r2SCAN meta-GGA gives C49 hafnium disilicide a calculated density of 8.025 g/cm^3, a mean distance to the closest neighbouring atom of 2.554 Å, a lattice parameter along the a axis of 3.656 Å, a b of 14.59 Å, a lattice parameter c of 3.642 Å and an average of the 10 shortest interatomic distances from the Hf site of 2.781 Å. When it is measured, the density is 8.02 g/cm³ and a = 3.677, b = 14.55, c = 3.649 Å (X-ray diffraction, on the paper's own axes).
r2SCAN meta-GGA gives SrZn4Si3 (P4/mmm) an average volume per atom of 18 Å3/atom.
PET-MAD-S 1.6 (machine-learned potential) predicts that hexagonal AlTa2 (P-62m) has a lowest ω_opt(Γ) (< 0 if imaginary) of 61.33 cm^-1.
HSE06 hybrid DFT predicts that rhombohedral aluminium sulfide (R-3c) (at 4 GPa) has a calculated energy gap of 3.4 eV. Experiment gives Al2S3 (wurtzite) at ambient pressure a band gap of 4.1 eV (298 K).